First-principles data

Task: estimate the PBE0 result for WMoSe4 in No. 187 ((0001) biaxial strain, ε = +1.5%).
Answer: computed band gap 1.92 eV
When Mo0.5W0.5Se2 (monolayer, P63/mmc) is measured, the optical gap is 1.65 eV (monolayer, 12 K, photoluminescence).

Q: What does DFT (PBEsol) give for Cd3HgTe4 in No. 160?
A: The energy of formation is -0.30 eV/atom.

Q: What does r2SCAN+rVV10 give for ZnSnO2 in P4mm?
A: The volume is 16.6 Å³/atom.

Q: What does DFT (PBEsol) give for β-NiZn in No. 221?
A: The volume is 11.5 Å³/atom.
Experimentally, it has a volume of 12.30 Å³/atom (diffraction).

Q: What does revTPSS give for eta-AuSn4 in No. 68 ((001) biaxial strain, ε = +0.5%)?
A: The density of states within about 0.2 eV of the Fermi level is 0.449 states/eV per atom, the energy relative to the unstrained cell is 0.406 meV/atom and the mean in-plane stress, positive in tension is 0.529 GPa.

Task: estimate the MACE-MPA-0 (machine-learned potential) result for KBaHfNbO6 in No. 216.
Answer: bulk modulus 162 GPa

Q: What does DFT (PBEsol) give for CrVSe4 in No. 74?
A: The net moment is 0.53 μB/atom.

Task: estimate the DFT (PBE) result for SnWO5 in No. 31 (+0.8% strain applied along the [001] axis).
Answer: volume 14.6 Å³/atom